Simulation summary

formula & space group & case & observed & functional & remark & result \\
\hline
Sc3In3GaN7 & R3m & -1% biaxial strain in the (0001) plane & - & DFT (PBEsol) & - & mean atomic volume 11 Å^3/atom \\
MgLaAl2 & P4/mmm & - & - & rev-vdW-DF2 & - & density of states within about 0.2 eV of the Fermi energy 0.457 states/eV per atom \\
ordered Ba$_{0.5}$Sr$_{0.5}$SnN$_{2}$ & #82 & - & - & PBEsol+D3(BJ)-ATM & doubtful & static k value 17 \\
ordered Ba$_{0.5}$Ca$_{0.5}$InAlTe$_{4}$ & #89 & - & - & rSCAN & - & computed energy band gap 1.1 eV \\
Al5 As3 In2 Sb4 & #160 & - & - & AM05 & - & computed lowest direct band-gap energy E$_{dir}$ 0.291 eV \\
Ga3Al2P4As & R3m & - & - & DFT (PBEsol) & - & wavenumber of the lowest-lying optical phonon at the Brillouin zone centre (negative if imaginary) 54.76 cm⁻¹; lattice thermal conductivity (κ$_{xx}$ + κ$_{yy}$ + κ$_{zz}$)/3 at 300 K 40.57 W/m-K; lattice contribution to the thermal conductivity normal to the c axis at 300 K 47.07 W/m-K; κ$_{L}$,c(300 K) 27.56 W/m-K; mean κ$_{lat}$ of the monoisotopic crystal at T = 300 K 41.65 W/m-K \\
GaSc4N5 & Imm2 & - & - & mBEEF & doubtful & effective mass of electrons 0.99 m_0 \\
ordered Ti$_{3}$Mo$_{0.5}$W$_{0.5}$Ge$_{2}$ & #12 & - & - & vdW-DF3-opt2 & - & mean atomic volume 15 Å^3/atom \\
Zr6C2N & P-31m & - & - & rMS-RPBEl & - & ΔH$_{f}$ -0.8 eV/atom \\
Cs1 Li1 O4 Se1 & #216 & - & - & LAK & - & ΔH$_{f}$ -1.6 eV/atom \\
magnesium cyanamide & #166 & +1.5% biaxial strain parallel to (0001) & - & HSE06+BSE & - & binding energy E$_{b}$ of the lowest-energy direct exciton 1.270 eV; real part of the complex refractive index at 589 nm with excitonic effects 1.923 \\
CoPt2Pd2 & I4mm & on the lattice of CoPt2Ni2 & - & rev-vdW-DF2 & - & density of states within about 0.2 eV of the Fermi energy 1.298 states/eV per atom; spin polarization around the Fermi energy -8.91 %; highest spin moment of any atom 1.676 μ_B \\
Au1 S2 Sc1 & #166 & - & - & PET-OMAD-S (machine-learned potential) & - & mean atomic volume 22 Å^3/atom \\
Cs2 F6 Rb1 Sc1 & #225 & lattice fixed to that of Cs$_{2}$RbAlF$_{6}$ & - & r2SCAN meta-GGA & - & mean nearest-neighbour (NN) spacing 2.284 Å; average of the 6 shortest interatomic distances from the Sc site 1.985 Å \\
La2 Ni1 Sb2 Zn1 & #187 & - & - & PET-OMat-S (machine-learned potential) & - & G$_{H}$ 36.95 GPa; VRH-averaged elastic modulus E 94.67 GPa; second-order elastic constant C$_{11}$ 122.1 GPa; second-order elastic constant C$_{12}$ 63.23 GPa; second-order elastic constant C$_{13}$ 46.11 GPa; second-order elastic constant C$_{33}$ 100.8 GPa \\
Mo6 Nb1 Ta2 & #162 & - & - & HSE06 hybrid DFT & - & ΔH$_{f}$ -0.1 eV/atom \\
In5P2As3 & R3m & - & In5P2As3 (alloy, F-43m): band gap = 0.79 eV (film, 77 K, photoluminescence) & HSE06 hybrid DFT & - & computed lowest direct band-gap energy E$_{dir}$ 0.703 eV \\
Pb1 Se3 Sr1 Te1 Zn2 & #6 & - & - & r2SCAN meta-GGA & - & mean atomic volume 29 Å^3/atom \\
Si3C & C2/m & - & - & DFT-LDA & - & density of states within about 0.2 eV of the Fermi energy 0.249 states/eV per atom \\
ordered InP$_{0.6}$As$_{0.4}$ & #44 & - & - & r2SCAN+D3(BJ) & - & mean atomic volume 26 Å^3/atom \\
V2Sn & I4/mmm & - & - & r2SCAN+D3(BJ) & - & density of states within about 0.2 eV of the Fermi energy 0.630 states/eV per atom; mean Fermi speed 3.414 10⁵ m/s; free-carrier plasma energy averaged over all directions 3.939 eV; ω$_{p}$ (basal plane) 3.908 eV; free-carrier plasma energy in the c direction 4.000 eV; direction-averaged ρλ 12.74 10⁻¹⁶ Ω m² \\
Ge1 La1 Ni1 & #109 & lattice fixed to that of LaIrGe & - & SCAN+rVV10 & - & density of states within about 0.2 eV of the Fermi energy 0.802 states/eV per atom \\
Li1 S2 Y1 & #141 & - & - & optB88-vdW & - & ΔH$_{f}$ -2.1 eV/atom \\
Ca1 La1 P1 Te1 & #160 & lattice fixed to that of CaLaAsTe & - & DFT (PBEsol) & - & static k value 20 \\
Bi3 Cd2 Li4 Mg2 Sb1 & #42 & - & - & r2SCAN meta-GGA & - & density 5.604 g/cm³; mean nearest-neighbour (NN) spacing 2.906 Å; unit-cell parameter a 9.587 Å; b-axis lattice constant 9.591 Å; lattice constant c 13.53 Å; mean interatomic distance between bismuth and its 8 nearest neighbouring atoms 2.945 Å \\
GaVO4 & I-4 & - & - & r2SCAN meta-GGA & - & bulk modulus B 9 GPa \\
Au1 Cl3 K4 & #221 & - & - & AM05 & - & computed energy band gap 3.9 eV \\
C1 Ga3 N3 Si1 & #6 & - & - & DFT (PBEsol) & - & mean atomic volume 11 Å^3/atom \\
Al2 B1 Cu6 & #225 & - & - & TM & - & density of states within about 0.2 eV of the Fermi energy 0.298 states/eV per atom \\
Be1 Cl3 Rb1 & #36 & under uniaxial strain of +0.8% in the [001] direction & - & DFT (PBEsol) & - & wavenumber of the lowest-lying optical phonon at the Brillouin zone centre (negative if imaginary) 33.95 cm⁻¹; mean clamped-ion dielectric constant 2.555; static refractive index n(0) averaged over directions 1.598 \\
In1 Na1 O4 Sn1 & #82 & lattice fixed to that of NaInGeO$_{4}$ & - & DFT (PBEsol) & without LO-TO splitting & ω$_{max}$(Γ) 713 cm⁻¹ \\
Ni2P & Fm-3m & - & Ni2P (P-62m): density = 7.2 g/cm³ (pycnometry) & r2SCAN meta-GGA & - & density 7.001 g/cm³; mean nearest-neighbour (NN) spacing 2.252 Å; unit-cell parameter a 5.202 Å; average of the 4 shortest interatomic distances from the Ni site 2.252 Å \\